Calculated properties

Na2SiSe3 [Cmc21], +0.5% biaxial strain in the (001) plane | PBEsol | calculated energy gap 2.05 eV
Ba<sub>3</sub>Bi<sub>2</sub>P<sub>4</sub> [C2/c] | PET-OMAD-S+D3(BJ) (machine-learned potential) | volume 29.9 Å³/atom
Fe<sub>5</sub>Si<sub>7</sub> [I4mm] | MS-PBEl (remark: doubtful: it includes the strain energy of another functional's geometry) | E<sub>f</sub> -0.17 eV/atom
RbAgC<sub>2</sub> [P4<sub>2</sub>/mmc] | HSE12s | average electron effective mass 0.45 m_e
Tl<sub>2</sub>Te [P-3m1] | MACE-MPA-0 (machine-learned potential) | volume 38.5 Å³/atom; vs measured: Tl2Te (C2/c): volume = 32.68 Å³/atom (293 K, diffraction)
Ba<sub>2</sub>CoAgN [P4/mmm] | r2SCAN | calculated energy gap 0.00 eV
Li<sub>2</sub>Si<sub>3</sub>O<sub>7</sub> [Pbcm], uniaxial strain ∥ [100]: +0.8% | PBEsol (remark: doubtful) | hole effective mass (harmonic mean over directions) 4.359 m_e
LaSeH [P-6m2] | MACE-MPA-0+D3(BJ) (machine-learned potential) | Hill shear modulus 54.71 GPa | Young's modulus (Voigt–Reuss–Hill average) 134.3 GPa | C11 155.4 GPa | C12 59.14 GPa | C13 38.37 GPa | C33 157.5 GPa
Cu<sub>2</sub>RhI<sub>6</sub> [R-3] | rVV10 | crystallographic density D<sub>x</sub> 6.092 g/cm^3 | ⟨d<sub>NN</sub>⟩ 2.749 Å | unit-cell parameter a 7.017 Å | unit cell dimension c 19.01 Å | average nearest-neighbor distance at the 2-coordinate I site 2.778 Å
Ce<sub>2</sub>Rh<sub>3</sub>Al [R-3m] | WC | E<sub>f</sub> -0.84 eV/atom
C14H12N2S4 [P-1], at 2 GPa | vdW-DF-cx | calculated direct gap E<sub>g</sub>,dir 0.724 eV
wolframite-type GaTaO<sub>4</sub>, (010) in-plane biaxial strain of +2%, no out-of-plane cell relaxation | r2SCAN (remark: doubtful) | hole effective mass (harmonic mean over directions) 3.046 m_e
FrKNaP [P-3m1] | r2SCAN | average electron effective mass 0.13 m_e
MgSc2GeO6 [P-6m2] | PBEsol | E<sub>f</sub> -2.78 eV/atom
WMo<sub>2</sub>S<sub>2</sub>Te<sub>4</sub> [P3m1], uniaxial strain ∥ [11-20]: -1% | PBEsol+DMFT | largest lasting magnetic moment of any d shell in the paramagnetic regime 0.032 μB | maximum instantaneous local moment of a d shell 1.765 μB | mass enhancement factor 1.018
C<sub>8</sub>H<sub>7</sub>NS<sub>2</sub> [P2<sub>1</sub>] | HSE06+D3 | volume 11.6 Å³/atom